PBEsol gives ordered Mg1.5Cd1.5Ag6Al (No. 155) (wavelength: 633, thickness: 10) a minimum plasma energy over polarizations of 4.02 eV, a ratio of the two largest principal plasma energies (smaller/larger) of 0.95, a 633 nm reflectivity of 78 %, a plasmonic figure of merit −ε′/ε″ at 633 nm of 1.15, a color coordinate L* of 91 and a colour coordinate a* of -1. r2SCAN predicts that Lu3YOs2 (P4/mmm) has an ω_max(Γ) without LO-TO splitting of 160 cm^-1, a minimum optical vibrational frequency of 49 cm^-1 and a vibrational frequency of yttrium moving in phase with its own copies of 79 cm^-1. r²SCAN, of the electrons alone gives CoAsS (No. 29) an index of refraction of 4.307 and a birefringence Δn of 0.022. r²SCAN+rVV10 predicts that SbAs (Fm-3m) has a calculated energy band gap of 0.00 eV. As measured, SbAs (R3m) has a band gap of 0 eV (metallic, no gap). r2SCAN predicts that Pt2BaP2 (No. 123) has a volumetric mass density of 9.50 g/cm^3, a formation energy with respect to competing phases of 186 meV atom⁻¹, an E_coh per atom of 4.89 eV per atom and a DOS at EF of 0.65 per eV per atom. r²SCAN+rVV10 gives GaO (No. 61) a total magnetic moment per atom of 0.00 μ_B/atom. PBEsol predicts that AlGaPtLi (No. 216) has an atomic volume of 13.8 A^3/atom. G0W0 with spin-orbit coupling gives Pb2VO8Se2Cl (No. 4) a calculated energy band gap of 3.27 eV. Experiment gives Pb2VO8Se2Cl (monoclinic) a band gap of 2.41 eV. r2SCAN predicts that Al4OsMoLi2 (No. 123) has a volumetric mass density of 6.03 g/cm^3, a formation energy with respect to competing phases of 147 meV atom⁻¹, an E_coh per atom of 4.14 eV per atom and a DOS at EF of 0.48 per eV per atom. r2SCAN predicts that AgScS2 (R3m) has a heat of formation of -1.43 eV per atom. HSE06+D3 gives AlNS2Cl6 (No. 44) a heat of formation of -0.72 eV per atom. r²SCAN+rVV10 gives PbFCl-type CaBrF (P4/nmm) an atomic volume of 19.8 A^3/atom. r²SCAN+rVV10 predicts that Ca4F7 (No. 71) has an atomic volume of 14.6 A^3/atom. r²SCAN+rVV10 gives Y2O2CN2 (No. 164) a minimum optical vibrational frequency of 120 cm^-1, a highest phonon frequency at Γ with the non-analytical term correction of 2229 cm^-1 and a combined spectral width of the hyperbolic regions of 243 cm^-1. r²SCAN+D4 gives stibnite Sb2S3 an electron density-of-states effective mass of 1.61 m_0, a smallest vertical gap to the next band up among states near the conduction band edge of 0.00 eV, a smallest principal value of the conduction-band effective mass tensor of 0.18 m_0, a largest principal value of the conduction-band effective mass tensor of 7.36 m_0, a CB to CB+1 separation ΔE at the CBM k-point of 0.00 eV and a DOS effective mass md* for holes of 1.24 m_0. r2SCAN predicts that HfBe2F8 (No. 82) has an atomic volume of 10.2 A^3/atom.